{"compound": "Pd2 Pt1 Si4 Ti1", "space_group": "Pm, #6", "system": "neutral Pd antisite on the Ti site, 32-atom simulation cell", "method": "DFT-LDA", "mean outward shift of the defect site's first shell of neighbours [Å]": 0.014, "largest shift of a host atom [Å]": 0.169}
{"compound": "3R-TaS2", "space_group": "R3m", "system": "sheet, 3 layers", "method": "GGA-PBE", "work function [eV]": 6.0, "experimental value": "TaS2 (P63/mmc): work function = 5.6 eV"}
{"compound": "YPd2Sb2", "space_group": "P4/nmm", "system": "(100) surface, 4.5 Å film", "method": "GGA-PBEsol", "remark": "doubtful: it includes the strain energy of another functional's geometry", "surface energy [J/m2]": 0.7}
{"compound": "face-centered cubic cobalt metal", "system": "(111) surface, 10.1 Å thin film", "method": "DFT-LDA", "density of states within about 0.2 eV of the Fermi level [states/eV per atom]": 1.205, "spin polarisation near the Fermi level [%]": -72.39, "largest spin moment on one atom [μB]": 1.724}